DFT results

We ran DFT-r2SCAN on an ultrathin sheet of HfS$_{3}$ (hafnium trisulphide) (under an in-plane biaxial strain of +1.6%) and found that its mean distance to the closest neighbouring atom is 2.327 Å, its distance between the outermost atomic planes is 5.787 Å, its shortest bond length from Hf to its first coordination sphere is 2.585 Å and its maximum distance from Hf to its first-shell neighbors is 2.755 Å.
When KFeTe$_{2}$ in C2/c is calculated with MS2, the highest spin moment of any atom is 3.118 Bohr magnetons.
We ran DFT-PBEsol on TaRuIrCo in Pmmm and found that its formation energy from the elements is -0.39 eV/atom.
When NbCu in R-3m is calculated with SevenNet-l3i5 (machine-learned potential) (remark: without LO-TO splitting), the highest optical phonon frequency at Γ is 175 cm-1.
We ran PET-MAD-S 1.6+D3(BJ) (machine-learned potential) on Ta3NbO10 in Pm (+3% shear strain between [100] and [010]) and found that its elastic strain energy is 2.199 meV per atom and its shear stress σ$_{s}$ is 1.703 GPa.
When an ultrathin sheet of MoReS$_{3}$Se (uniaxially strained by +0.75% along a shortest lattice vector) is calculated with DFT-r2SCAN (remark: doubtful), the vacuum work function is 4.72 eV.
When orthorhombic Mo3ReS8 in No. 25 (biaxially strained by -4.5% in the (010) plane) is calculated with PBE+D3(BJ), the elastic strain energy is 58.18 meV per atom and the average in-plane normal stress (+ tensile, − compressive) is -12.84 GPa.
We ran PBE+D3(BJ) on Zn$_{2}$PBr in R3m ([11-20], [1-100] shear strain component = +2.25%) and found that its elastic strain energy is 0.870 meV per atom and its shear stress σ$_{s}$ is 0.594 GPa.
We ran PBE+D3(BJ) on TiSSe in R3m (remark: doubtful) and found that its N(E) within ~0.2 eV of E$_{F}$ is 0.298 states/eV per atom.
We ran DFT (LDA) on Mg$_{7}$ZnO$_{8}$ in Cmmm (-1.5% axial strain in the [100] direction) and found that its cell parameter a is 5.810 Å, its cell parameter along the b axis is 11.82 Å, its lattice parameter c is 4.187 Å, its calculated density is 4.200 g/cm3, its mean distance to the closest neighbouring atom is 2.066 Å and its shortest bond length from O to its first coordination sphere is 2.059 Å.
When LiPF$_{6}$ (lithium hexafluorophosphate) in R-3 is calculated with DFT-PBEsol (remark: doubtful), the m$_{h}$* (harmonic average over directions) is 8.486 m_0.
When ScMn5Sn2C2 in I4/mmm (+0.75% biaxial strain in the (110) plane) is calculated with MACE-MPA-0 (machine-learned potential), the cell volume per atom is 13.5 Å^3/atom.
When V2MoRu in Fm-3m is calculated with WC, the N(E) within ~0.2 eV of E$_{F}$ is 0.540 states/eV per atom.
We ran MACE-MPA-0 (machine-learned potential) on SrTi$_{2}$SnO$_{6}$ in Fm-3m and found that its formation energy from the elements is -2.83 eV/atom.
When GaAl$_{2}$N$_{3}$ in P-3m1 ((0001) in-plane biaxial strain of +2.4%) is calculated with DFT-PBE, the elastic strain energy is 19.25 meV per atom and the average in-plane normal stress (+ tensile, − compressive) is 13.89 GPa.
We ran LDA (VWN) on SnS (stannous sulfide) in P6$_{3}$/mmc (remark: doubtful: it includes the strain energy of another functional's geometry) and found that its E − E(Pnma) is 111.5 meV per atom.
When Pt4Bi7Sb in R3 is calculated with PET-MAD-S 1.6 (machine-learned potential), the cell volume per atom is 25.5 Å^3/atom.
Experimentally, InVO4 (Cmcm) has a volume of 13.53 Å³/atom (diffraction). We ran SevenNet-0 (machine-learned potential) on InVO$_{4}$ (indium orthovanadate) in Cmmm and found that its cell volume per atom is 11.8 Å^3/atom.
When WO3 in Pm-3m (-1% uniaxial strain along [110]) is calculated with DFT-PBEsol (remark: doubtful), the minimum optical phonon frequency ω$_{min}$ at the Γ point (imaginary modes negative) is -299.2 cm-1.
We ran r2SCAN+rVV10 on In$_{2}$PAs in P3m1 and found that its m$_{h}$* (harmonic average over directions) is 0.103 m_0.
When Ge$_{2}$SSe in R-3m is calculated with PET-OMat-S (machine-learned potential), the cell volume per atom is 21.4 Å^3/atom.
Experiment gives In2S3 (β, I41/amd) a band gap of 2.1 eV (indirect). We ran revPBE+D3(BJ) on In$_{2}$S$_{3}$ (diindium trisulfide) in R-3c and found that its computed band gap is 0.52 eV.
We ran HSE06@PBE on BaMgTe$_{2}$O$_{7}$ in Ama2 (+3% axial strain in the [100] direction) and found that its computed band gap is 3.68 eV.
When Ta$_{3}$TiSi$_{8}$ in C222 (+2.4% axial strain in the [010] direction) is calculated with LAK, the computed band gap is 0.00 eV.